First-principles data

BaMg$_2$P$_2$O$_8$ [R$\bar{3}$]
functional: r2SCAN
second-order elastic constant C$_{11}$: 218 GPa
second-order elastic constant C$_{12}$: 65.0 GPa
second-order elastic constant C$_{13}$: 38.6 GPa
second-order elastic constant C$_{33}$: 74.9 GPa
second-order elastic constant C$_{44}$: 49.6 GPa
second-order elastic constant C$_{14}$: -6.8 GPa

GaCu$_5$La$_2$ [Cmcm]
functional: r2SCAN
intensity reflection coefficient at 450 nm: 52 %
intensity reflection coefficient at 550 nm: 53 %
intensity reflection coefficient at 633 nm: 62 %
intensity reflection coefficient at 650 nm: 64 %

Cs2Rb2P2O7 [C2/m]
functional: r2SCAN
electric field gradient V$_{zz}$ at Cs: -4.01 ×10²¹ V/m²
η$_Q$(Cs): 0.11
Cs NQCC (absolute value): 0.332 MHz
frequency of the uppermost Cs NQR line: 0.071 MHz
electric field gradient V$_{zz}$ at P: 8.06 ×10²¹ V/m²
η$_Q$(P): 0.11

MnPb$_2$NaBr$_8$ [P2/m]
functional: r²SCAN+U+rVV10
Pb 6s electron count per atom (filled states): 1.9
DOS-weighted average of E − E$_F$ over occupied Pb 6s states: -6.63 eV
Pb 6p electron count per atom (filled states): 1.4
Mn 3d electron count per atom (filled states): 5.2
DOS-weighted average of E − E$_F$ over occupied Mn 3d states: -3.61 eV
Br 4p electron count per atom (filled states): 5.5

Ni$_5$Ce [P6/mmm]
functional: r2SCAN
net spin moment: 0.2 μ_B/atom

AuCuTa [P$\bar{6}$m2]
functional: r2SCAN
electric field gradient V$_{zz}$ at Ta: -7.48 ×10²¹ V/m²
η$_Q$(Ta): 0.00
Ta NQCC (absolute value): 574 MHz
frequency of the uppermost Ta NQR line: 123 MHz
electric field gradient V$_{zz}$ at Cu: 4.07 ×10²¹ V/m²
η$_Q$(Cu): 0.00

γ-InSe [R3m]
functional: r²SCAN+rVV10
effective mass of conduction electrons within the a–b plane: 0.15 m_0
effective electron mass in the c direction: 0.095 m_0
experiment: electron mass 0.124 m_e (layered, single crystal, in the basal plane, 4 K, oscillatory magnetoabsorption with nonparabolicity fit), electron mass 0.081 m_e (layered, along c, cyclotron resonance)

AlCsSi$_3$O$_8$ [P$\bar{1}$]
functional: r2SCAN
O 2p electron count per atom (filled states): 5.2
occupied O 2p band center relative to the valence band maximum: -2.60 eV

In$_3$Rh [Pnma]
functional: r2SCAN
electric field gradient V$_{zz}$ at Rh: -0.62 ×10²¹ V/m²
η$_Q$(Rh): 0.47

Zr6NbZn5 [Immm]
functional: r2SCAN
second-order elastic constant C$_{44}$: 60.8 GPa
second-order elastic constant C$_{55}$: 18.0 GPa
second-order elastic constant C$_{66}$: 50.3 GPa

ScCuBaTeSe$_2$ [Cmcm]
functional: r²SCAN+rVV10 shifted to the HSE06 gap
n(0): 2.80
high-frequency dielectric constant ε$_∞$: 7.84
n at 589 nm: 3.34
Δn (long-wavelength limit): 0.244
Δn(589 nm): 0.607
absorption threshold for vertical transitions at α = 1 μm⁻¹: 2.03 eV

AlLi$_2$H$_5$ [Cmcm]
functional: r2SCAN
average QTAIM atomic volume of Li: 3.6 Å³
average QTAIM atomic volume of Al: 4.5 Å³
average QTAIM atomic volume of H: 12.7 Å³